Simulation summary

La2PtTe (space group R-3m) / BEEF-vdW / frequency of the lowest Γ-point optical mode (negative values denote imaginary frequencies): 79.60 cm⁻¹
C11b Cr2Al (space group I4/mmm), +2% uniaxial strain along [100], other dimensions held / PET-OMat-S (machine-learned potential) / frequency of the lowest Γ-point optical mode (negative values denote imaginary frequencies): 217.3 cm⁻¹
HgZnC4N4S4 (space group I-4) / DFT-r2SCAN (remark: without LO-TO splitting) / highest-frequency Γ mode without LO–TO splitting: 2220 cm⁻¹ [lab value: highest zone-centre phonon 2158 cm⁻¹ (powder, FTIR absorption)]
YSn2N3 (space group P-3m1, no. 164) / DFT-PBEsol / frequency of the lowest Γ-point optical mode (negative values denote imaginary frequencies): -484.8 cm⁻¹